First-principles data

| crystal | space group | functional | average volume per atom [Å3/atom] | observed |
|---|---|---|---|---|
| C15 CaAl2 | Fd-3m | DFT (PBEsol) | 20.8 | volume 21.49 Å³/atom (diffraction) |